Compound	Symmetry	Case	experimental value	Functional	Remark	Net magnetic moment [μB/atom]
Na3Mn2Ag2O6	No. 162	-	-	r2SCAN	-	0.00
strontium iron niobate	No. 123	in the Sr2AlNbO6 lattice	-	r2SCAN	-	0.46
LuScMn2O6	No. 164	-	-	LDA	-	0.74
PdFe2Co	No. 187	-	-	revPBE	-	1.82
vanadium(IV) carbide	No. 225	in the TaC lattice	-	PBE	-	0.00
La2NiSnO6	No. 14	-	-	r2SCANh	-	0.20
VFe4	Fmmm	-	-	LDA	-	1.64
NiPd	P-3m1	-	-	PBE	-	0.49
Ba2TiVS6	No. 164	under biaxial strain of -2% in the (0001) plane	-	r2SCAN	-	0.07
Sr4Fe4O11	No. 65	-	-	PBEsol	-	0.75
dichromium tritelluride	No. 163	under biaxial strain of +3% in the (0001) plane	unstrained Cr2Te3 (P-31c): net moment = 0.8 μB/atom (from magnetisation measurements)	PBEsol	-	1.21
Mn4C2AsCl	No. 187	-	-	LAK	-	1.44
Bi2Mn2O3Se2	No. 139	+1% uniaxial strain parallel to [100]	-	PBE	not the ground state	1.00
η-carbide W4Ni2C	-	-	-	PBE	-	0.00
Fe5Co2Ni3	No. 10	+1% uniaxial strain parallel to [010]	-	PBE	-	1.76
Zr2Ni2ZnGe	Amm2	-2% uniaxial strain along [010]	-	PBE	-	0.13
TaCo2	No. 227	under biaxial strain of +1% in the (111) plane	-	PBEsol	-	0.23
Ti2CoCu	No. 123	under biaxial strain of +1% in the (100) plane	-	PBEsol	-	0.07
ScSbNi2O6	No. 146	-	-	PBE+U	-	0.00
CoPd	No. 187	-2.4% uniaxial strain parallel to [11-20]	unstrained CoPd (alloy, Fm-3m): saturation moment per atom = 1.165 μB (magnetic induction)	RPBE	-	1.11
TlMnTiO4	No. 62	-	-	r2SCAN	-	0.00
TiNbCu3	No. 107	shear strain of +1.5% between the [110] and [001] directions	-	PBEsol	-	0.04
RuPb2TaO6	Fm-3m	-	-	PBEsol	-	0.10
Sr2CaRu3O9	No. 123	-	-	HSE03	-	0.41
Ag2Co7Sn3	No. 156	-	-	PBE	-	0.69
CeAl4	No. 139	-	-	r2SCAN	-	0.19
CoCl2	-	sheet, +2% uniaxial strain along a shortest lattice vector	-	WC	-	1.00
Nd2AlGaO6	No. 148	under biaxial strain of +1.5% in the (0001) plane	-	revTPSS	-	0.60
VAsF	Cmmm	-	-	PBEsol	not the ground state	0.39
Ru2RhCo	No. 25	(001) in-plane biaxial strain of +3%, no out-of-plane cell relaxation	-	PBEsol	-	0.00
Fe2PdNiB2	No. 8	shear strain of +2.25% between the [100] and [010] directions	-	PBEsol	-	0.72
Pt2MnGa	No. 225	in the Co2MnGa lattice	-	WC	-	0.89